DFT results

At the LDA level, C₁₀H₆Br₂AuI₄N₂ (space group P-1) (remark: doubtful: it includes the strain energy of another functional's geometry) shows an energy of formation of 0.0 eV/atom.
At the r2SCAN level, SnPdS₂Te (space group C2/m) (remark: doubtful: it includes the strain energy of another functional's geometry) shows an energy of formation of -0.4 eV/atom.
At the SCAN+rVV10 level, In5SbSe9 (space group P31m) shows an energy of formation of -0.5 eV/atom.
According to r2SCAN, InAu₆ (space group R-3) has an energy of formation of 0.0 eV/atom.
According to r2SCAN+rVV10, Sn₂SrBa₃O₆ (space group P-3m1) has an energy of formation of -2.5 eV/atom.
According to r2SCAN, Ni₃PtCa₂ (space group R-3m) has an energy of formation of -0.4 eV/atom.
According to PBEsol, CoIr₅Ta₂ (space group Amm2) has an energy of formation of -0.6 eV/atom.
At the PET-OMat-S (machine-learned potential) level, NpSbTe (space group P4/nmm) shows an energy of formation of -0.6 eV/atom.
According to RPA@PBEsol, FePd5 (space group R32) (remark: doubtful: it includes the strain energy of another functional's geometry) has an energy of formation of -0.1 eV/atom.
According to LDA, Mg6Pt2Ag (space group P-3m1) (remark: doubtful: it includes the strain energy of another functional's geometry) has an energy of formation of -0.5 eV/atom.
According to OFR2, InSc₂YN (space group P4/mmm) has an energy of formation of -1.2 eV/atom.
At the r2SCAN level, TiNi3Ge2 (space group P63/mmc) shows an energy of formation of -0.4 eV/atom.
According to TM, MnTaC (space group P-62m) has an energy of formation of -0.4 eV/atom.
At the LDA level, KAuS2O8 (space group P-1) (remark: doubtful: it includes the strain energy of another functional's geometry) shows an energy of formation of -1.5 eV/atom.
According to r2SCAN, Co3Ir2Si5 (space group C2/m) has an energy of formation of -0.3 eV/atom.
According to PBEsol, Ga₂Mn₃NbC₂ (space group P3m1) (spins ferromagnetic) has an energy of formation of -0.3 eV/atom.
At the MACE-MPA-0+D3(BJ) (machine-learned potential) level, C₅H₈NO₃PSe (space group P2₁/c) shows an energy of formation of -0.6 eV/atom.
According to r2SCAN, Sb₂Se₃ (space group R-3c) has an energy of formation of -0.2 eV/atom. Measurements on Sb2Se3 (Pnma) find a formation enthalpy of -0.265 eV per atom (at 298.15 K, by direct synthesis calorimetry).
At the TPSS level, Al₄GaP₂As₃ (space group R3m) (remark: doubtful: it includes the strain energy of another functional's geometry) shows an energy of formation of -0.5 eV/atom.
According to PBEsol, Cs₂GeCl₂At₂ (space group I4/mmm) has an energy of formation of -1.3 eV/atom.
According to AM05, ZnMnAgAsTe₄ (space group I-4) (remark: doubtful: it includes the strain energy of another functional's geometry) has an energy of formation of 0.0 eV/atom.
According to optB86b-vdW, MnSn6 (space group Cmcm) (remark: doubtful: it includes the strain energy of another functional's geometry) has an energy of formation of 0.1 eV/atom.
According to r2SCAN, Al₃Co₂Fe₇ (space group Immm) (Immm order with 67% unlike pairs) (remark: doubtful: it includes the strain energy of another functional's geometry) has an energy of formation of -0.1 eV/atom.
According to PBEsol, CdAg₂GeSe₂Te₂ (space group P1) has an energy of formation of -0.1 eV/atom.
According to r2SCAN, Li2HgSiS3Se (space group Cm) (Cm order with 50% unlike pairs) has an energy of formation of -0.9 eV/atom.
According to MACE-MPA-0 (machine-learned potential), MnPt4Pd3 (space group I4/mmm) has an energy of formation of -0.2 eV/atom.
At the PET-OMat-S (machine-learned potential) level, Cr₃NbC₄ (space group Pm-3m) shows an energy of formation of 0.1 eV/atom.
According to HSE06, Ag₂MgSiSSe₃ (space group Cm) has an energy of formation of -0.7 eV/atom.
At the AM05 level, IrSr₃C₃P₂N (space group Pm) (remark: doubtful: it includes the strain energy of another functional's geometry) shows an energy of formation of -0.3 eV/atom.
At the WC level, InZnAgSe₃ (space group Cm) (remark: doubtful: it includes the strain energy of another functional's geometry) shows an energy of formation of -0.5 eV/atom.
At the PBEsol level, AlB2-type VB2 (space group P6/mmm) shows an energy of formation of -0.8 eV/atom. In experiments on it, the formation enthalpy is -48.7 kcal/mol (298 K).
According to PBEsol, Ti₂Ca₂O₅ (space group Pmmm) (remark: doubtful: it relaxed to a cell whose proportions differ from the given one's by over 8%) has an energy of formation of -3.0 eV/atom.